{"formula": "Hf5Si3", "sg": "P6_3/mcm, hexagonal", "xc": "r2SCAN", "crystal density [g/cm³]": 11.06, "energy relative to competing phases [meV/atom]": 38, "cohesive energy [eV/atom]": 6.51, "density of states at the Fermi level [per eV per atom]": 0.36, "experimental value": "density 10.8 g/cm³ (D8_8, possibly stabilised by C, N, O or B impurities, X-ray density)"}
{"formula": "CsRb2SiF7", "sg": "P4/mbm, tetragonal", "xc": "r2SCAN", "atomic volume [Å3/atom]": 17.2, "experimental value": "volume 17.59 Å³/atom (diffraction)"}
{"formula": "cristobalite-like BPO4", "case": "face: (1 0 0), atoms: as cut", "xc": "a search for surface states (r²SCAN)", "theoretical electronic gap of the surface [eV]": 1.64}
{"formula": "NiIrO4 (110) surface", "sg": "P2/c, monoclinic", "case": "slab: large", "xc": "RPBE", "RPBE adsorption energy of CO [eV]": -2.103}
{"formula": "ABW-type RbAlSiO4", "xc": "r2SCAN", "position of the hole polaron level relative to the valence band edge [eV]": 3.07, "self-trapping energy E_ST of a hole [eV]": 1.082}
{"formula": "Ce3Th4O14", "sg": "C2/m, monoclinic", "xc": "HSE06", "theoretical smallest direct gap [eV]": 3.59, "crystal density [g/cm³]": 8.95, "energy relative to competing phases [meV/atom]": 10}
{"formula": "Zr2Pt", "sg": "I4/mcm", "case": "(310) surface", "xc": "r2SCAN", "work function Φ [eV]": 3.78}
{"formula": "Ru16Si15Sb (111) surface", "sg": "Fm-3m, cubic", "xc": "r2SCAN", "γ_surf [J m-2]": 1.64}
{"formula": "W5N6", "sg": "P6_3/mcm, hexagonal", "case": "neutral vacancy on the N sublattice, μ_N at the N-rich limit", "xc": "r2SCAN", "formation energy [eV]": 1.67}
{"formula": "LaMg2Pd (112) surface", "sg": "Cmcm, orthorhombic", "xc": "r2SCAN", "work function Φ [eV]": 3.46}
{"formula": "LuPt2Cu3 (11-23) surface", "sg": "R3m, rhombohedral", "xc": "r²SCAN+rVV10", "γ_surf [J m-2]": 2.00}
{"formula": "DyNi4As3", "sg": "P4/mmm", "xc": "r2SCAN", "formation energy [eV/atom]": -0.59}
{"formula": "Zr3C2", "sg": "R-3m", "xc": "PBEsol, for its lowest face", "surface energy γ [J m-2]": 1.55, "electron work function [eV]": 4.45}
{"formula": "Y5Ir2O12 (11-2) surface", "sg": "C2/m, monoclinic", "xc": "r2SCAN", "γ_surf [J m-2]": 1.05}
{"formula": "NbSiO4", "sg": "I4_1/amd, tetragonal", "case": "native O interstitial", "xc": "r2SCAN", "remark": "may include the filling of a band, with the framework broken", "single-atom oxygen binding energy in the host [eV]": 1.29}
{"formula": "YHfF7", "sg": "P2_1, monoclinic", "xc": "r2SCAN", "position of the hole polaron level relative to the valence band edge [eV]": 4.39, "self-trapping energy E_ST of a hole [eV]": 2.06}